DFT results

| Crystal | Symmetry | Case | Method | Remark | Result | measured |
|---|---|---|---|---|---|---|
| LiNi2O2F | #129 | - | PBE+U | - | formation energy -1.86 eV/atom | - |
| CoRuAl2 | #123 | - | PET-OMat-S (machine-learned potential) | without LO-TO splitting | highest phonon wavenumber at q = 0 (without LO–TO splitting) 365 1/cm | - |
| CoNi3Si8 | #65 | - | r2SCAN | - | mean atomic volume 12.8 A^3/atom | - |
| Co2AgPd2Si5 | #99 | - | PBE | - | D(E) averaged from about 0.2 eV below to about 0.2 eV above EF 0.518 states/eV per atom | - |
| ordered W0.75Mo0.25Si2 | #65 | -0.5% biaxial strain in the (100) plane | r2SCAN | - | ΔE vs. the undeformed cell 1.336 meV per atom; avg. in-plane stress (+ = tension) -3.087 GPa | - |
| ordered Mg0.25Zn0.75O | #156 | - | PET-MAD-S 1.6 (machine-learned potential) | - | mean atomic volume 11.8 A^3/atom | - |
| PbZnSeTe | #69 | - | revPBE | - | D(E) averaged from about 0.2 eV below to about 0.2 eV above EF 0.392 states/eV per atom | - |
| ordered W0.5Mo0.5O3 | - | 2D sheet | PBE | doubtful | electron affinity χ 6.91 eV | - |
| TiMoN2 | #187 | -1.5% biaxial strain in the (0001) plane | PET-MAD-S 1.6 (machine-learned potential) | - | ΔE vs. the undeformed cell 2.886 meV per atom; avg. in-plane stress (+ = tension) -3.279 GPa | - |
| NaCl-type LiI | - | - | r2SCAN | - | mean atomic volume 26.9 A^3/atom | volume = 27.00 Å³/atom (diffraction) |
| MoCrSi2 | P21 | -2.4% biaxial strain in the (001) plane, other dimensions held | PBEsol | doubtful | highest spin moment of any atom 0.000 Bohr magnetons; ΔE vs. the undeformed cell 26.26 meV per atom | - |
| PtAgCu3 | #160 | - | PBE | - | formation energy 0.00 eV/atom | - |